Simulation summary

At the DFT (PBEsol) level, ZnSb2O6 [P-31m, no. 162] (remark: doubtful) shows a hole mass (harmonic mean over directions) of 3.210 m_e.

At the AM05 level, hexagonal WO3 [P6/mmm, no. 191] (strained +2.25% in shear between [1-100] and [0001]) (remark: doubtful) shows a hole mass (harmonic mean over directions) of 1.839 m_e.

According to rev-vdW-DF2, α-SnSe [Pnma, no. 62] (uniaxially strained by -1.5% along [001]) has a hole mass (harmonic mean over directions) of 0.253 m_e, an energy relative to the unstrained cell of 0.510 meV/atom and a uniaxial stress, positive in tension of -0.385 GPa. As measured, unstrained SnSe (Pnma) has a hole mass of 0.35 m_e (photoemission).

At the rev-vdW-DF2 level, C6N4 [P21/c] (+0.8% biaxial strain in the (010) plane) (remark: doubtful) shows a hole mass (harmonic mean over directions) of 2.117 m_e.